Computed values

BaSrCa<sub>2</sub>Sb<sub>2</sub>O [I4mm, no. 107] was studied in HISS, where its theoretical band gap equals 1.5 eV.

Within MS-PBEl, Rh<sub>4</sub>CuNiAl<sub>6</sub> [C2/m, no. 12] is found to have a theoretical band gap of 0.0 eV.

Within HSE12s+SOC, the (110) facet of Nb<sub>2</sub>VW [Fm-3m, no. 225] (6.7 Å film) is found to have a theoretical band gap of 0.0 eV.

Within HSEsol, the (10-10) facet of MgZn<sub>2</sub>F<sub>6</sub> [P-31m, no. 162] (8.8 Å film) is found to have a theoretical band gap of 6.6 eV.

Within EV93, a nanosheet of germanium monosulfide [P3m1, no. 156] (3 layers) is found to have a theoretical band gap of 0.5 eV. As measured, GeS (Pnma) has a band gap of 1.6 eV (nanostructure, 60 layers, absorption edge).

The (110) facet of PtNi<sub>5</sub> [P4/mmm, no. 123] (10.9 Å film) was studied in HSE06, where its theoretical band gap equals 0.0 eV.

The (100) surface of CoPt2Cu4 [Immm] (6.7 Å film) was studied in r2SCAN+rVV10, where its theoretical band gap equals 0.0 eV.

Within PBEsol, CoAu<sub>2</sub>Ga<sub>2</sub> [P3m1, no. 156] is found to have a theoretical band gap of 0.0 eV.